When CdZnP4 (F222) is calculated with DFT (PBE), the volume is 20.9 Å³ per atom. We ran DFT (PBEsol) on yttrium niobate (Cmmm, orthorhombic) (at 1.5 GPa) and found that its volume is 13.0 Å³ per atom. In experiments on YNbO4 (C2/c) at ambient pressure, the volume is 12.22 Å³/atom (diffraction). When CuPt (Amm2, orthorhombic) is calculated with DFT (PBEsol) (remark: doubtful), the volume is 14.2 Å³ per atom. We ran rigid-ion Morse (force field) on zirconia (P42/nmc, tetragonal) ((001) in-plane biaxial strain of +2.4%) (remark: doubtful) and found that its volume is 11.5 Å³ per atom. When unstrained ZrO2 (P42/nmc) is measured, the volume is 11.13 Å³/atom (diffraction). We ran DFT (PBE) on ordered ZnGa0.5Al1.5O4 (Cm, monoclinic) ((001) in-plane biaxial strain of -1.5%) and found that its volume is 10.2 Å³ per atom. We ran PET-OMAD-S (machine-learned potential) on AlB2-type niobium diboride ((0001) in-plane biaxial strain of -2.4%) and found that its volume is 8.9 Å³ per atom. We ran PW91 on AlZr4N3 (P63/mmc, hexagonal) and found that its volume is 14.4 Å³ per atom. We ran DFT (PBEsol) on ordered TlGeCl1.5Br1.5 (P-4m2, tetragonal) and found that its volume is 29.1 Å³ per atom. When Co2Ta (Fd-3m, cubic) ((111) in-plane biaxial strain of -1%) is calculated with PET-OMat-S (machine-learned potential), the volume is 12.5 Å³ per atom. Experiment gives unstrained Co2Ta (Fd-3m) a volume of 12.59 Å³/atom (diffraction). We ran PET-MAD-S 1.6 (machine-learned potential) on Zr2Ta3C5 (I4/mmm, tetragonal) and found that its volume is 11.9 Å³ per atom. When GaBSb2 (P-4m2, tetragonal) (at 4 GPa) is calculated with BLYP, the volume is 23.7 Å³ per atom. When iridium (at 10 GPa) is calculated with MEAM (force field), the volume is 13.8 Å³ per atom. As measured, Ir (Fm-3m) at ambient pressure has a volume of 14.15 Å³/atom (diffraction). When Sb3AsSe3 (R3m, rhombohedral) (uniaxial [1-100] strain of +2.4%) is calculated with r²SCAN+rVV10, the volume is 31.7 Å³ per atom. We ran MACE-MPA-0 (machine-learned potential) on Sn3Na (Pm-3m, cubic) (uniaxial [001] strain of +1.2%) and found that its volume is 26.7 Å³ per atom. When InAuCl4 (C2/m, monoclinic) is calculated with PBE+D3, the volume is 26.6 Å³ per atom. When NbTaTiC3 (P-3m1, trigonal) (P-3m1 chemical order, 33% hetero-pairs) is calculated with PET-OMat-S (machine-learned potential), the volume is 11.0 Å³ per atom.